MgZnSe2 (space group P3m1, no. 156) by GGA-PBEsol -> calculated minimum vertical band gap 1.577 eV
RuPtPdNi (space group Pmmm) by GGA-PBEsol -> calculated VBM–CBM gap 0.00 eV
CuMnO2 (space group P-1, no. 2) by GGA-PBE -> average volume per atom 11.8 Å³ per atom [measured: CuMnO2 (C2/m): volume 11.38 Å³/atom (diffraction)]
Hf3Ru2CoAs3 (space group Amm2, no. 38) by GGA-PBE -> distance from ruthenium to the furthest atom in its first coordination sphere 3.055 Å
ScYSi2O7 (space group C2, no. 5) by GGA-PBEsol -> ρ_calc 3.759 g/cm³, mean nearest-neighbour distance 1.731 Å, unit-cell parameter a 6.689 Å, b lattice parameter 8.676 Å, unit cell dimension c 4.695 Å, lattice parameter β (conventional cell) 101.6 degrees
Sc3GaN4 (space group Pm-3m), on the lattice of Sc3InN4 by PET-OMAD-S (machine-learned potential) -> bulk modulus 156 GPa
MgZn5O6 (space group Cm), -3.6% biaxial strain in the (001) plane by rigid-ion Morse (force field) -> average volume per atom 11.3 Å³ per atom
RuRhCo8 (space group P3m1, no. 156), -1% uniaxial strain parallel to [11-20] by MACE-MPA-0 (machine-learned potential) -> average volume per atom 11.7 Å³ per atom
Ba3SnTi2O9 (space group P4/mmm), +1.6% uniaxial strain along [001] by rigid-ion Morse (force field) -> average volume per atom 13.3 Å³ per atom
BC8 C by PET-OMAD-S (machine-learned potential) (remark: without LO-TO splitting) -> ω_max(Γ) 1323 cm⁻¹ [measured: C (diamond, Fd-3m): highest zone-centre phonon 1332 cm⁻¹ (single crystal, Raman)]
GeSi3 (space group R3m, no. 160), under biaxial strain of +4.5% in the (0001) plane, other dimensions fixed by GGA-PBE -> E_strained − E_unstrained 50.47 meV per atom, half-trace of the in-plane stress tensor (compression negative) 7.611 GPa
Fe2PtNi5 (space group P4/mmm), +1% uniaxial strain along [001] by PET-OMat-S (machine-learned potential) -> average volume per atom 11.8 Å³ per atom
GaAl2N3 (space group Immm) by GW (G₀W₀@PBE) -> calculated minimum vertical band gap 4.245 eV [measured: GaAl2N3 (alloy, P63mc): band gap 4.87 eV (film, optical transmittance and reflectance)]
SnSb2S2Te2 (space group I-4m2) by revPBE (remark: doubtful: it includes the strain energy of another functional's geometry) -> ΔE_f -0.01 eV atom⁻¹
In2GaAlAs4 (space group Fmm2, no. 42) by PET-OMat-S (machine-learned potential) -> average volume per atom 26.5 Å³ per atom
HfZrO4 (space group I41/a, no. 88), +1.5% uniaxial strain parallel to [001] by GGA-PBE -> calculated minimum vertical band gap 4.458 eV
Li2Ca2PAs (space group Pmm2, no. 25) by GGA-PBE (remark: doubtful: the gap is so narrow that the bands may be inverted) -> hole effective mass m_h* harmonically averaged over directions 0.684 mₑ
TiSiO4 (space group F-43m) by r²SCAN (remark: doubtful) -> hole effective mass m_h* harmonically averaged over directions 1.667 mₑ
SnHfSe4 (space group Cmmm) by MACE-MPA-0 (machine-learned potential) -> ΔE_f -0.67 eV atom⁻¹
rock-salt SrTe, +1.6% biaxial strain parallel to (001) by r²SCAN (remark: doubtful) -> electron effective mass m* 0.37 mₑ
MgZnBiI (space group P3m1, no. 156) by GGA-PBEsol -> average volume per atom 35.5 Å³ per atom
HfPt2SSe5, 2D sheet, uniaxial strain ε_xx = +2%, x ∥ shortest lattice vector by PW91 -> calculated VBM–CBM gap 0.84 eV
wurtzite GaAs (space group P63mc, no. 186) by GGA-PBEsol -> mean nearest-neighbour distance 2.449 Å, unit-cell parameter a 3.991 Å, unit cell dimension c 6.578 Å, As-site bond length averaged over the 4 nearest neighbours 2.452 Å [measured: a = 3.989, c = 6.564 Å (powder)]
YSc2AlN4 (space group Cm, no. 8), -1% biaxial strain parallel to (001) by GGA-PBEsol -> distance from scandium to the furthest atom in its first coordination sphere 2.526 Å, strain along the (001) plane normal 1.047 %
TaCrTiC (space group P-3m1, no. 164), P = 15 GPa by LAK -> calculated VBM–CBM gap 0.00 eV
W2MoTe6, 2D sheet by HSE06@PBE -> calculated minimum vertical band gap 1.655 eV
MnNiCl2I2 (space group Cm, no. 8), +1.6% uniaxial strain parallel to [001] by rev-vdW-DF2 -> distance from manganese to the furthest atom in its first coordination sphere 2.528 Å, mean lateral strain ε_lat -0.429 %
Cu2PbO2 (space group C2/c, no. 15) by MACE-MPA-0 (machine-learned potential) -> average volume per atom 15.7 Å³ per atom [measured: volume 15.08 Å³/atom (diffraction)]
Mg2SnSiN4 (space group C2, no. 5), P = 8 GPa by r²SCAN -> unit-cell parameter a 9.913 Å, b lattice parameter 4.636 Å, unit cell dimension c 9.129 Å, ρ_calc 4.497 g/cm³, mean nearest-neighbour distance 1.867 Å, d_min(Mg–first shell) 2.021 Å
SiC (space group R-3m, no. 166), -1.6% uniaxial strain parallel to [11-20] by GGA-PBE -> lowest ω_opt(Γ) (< 0 if imaginary) 197.3 cm⁻¹
Hg3S2Se (space group I-4m2, no. 119) by PET-MAD-S 1.6 (machine-learned potential) -> bulk modulus 51 GPa
NaGaOTe (space group R3m, no. 160), P = 2 GPa by PBE+D4 (remark: doubtful) -> Fermi-surface average of v_F 4.671 10⁵ m/s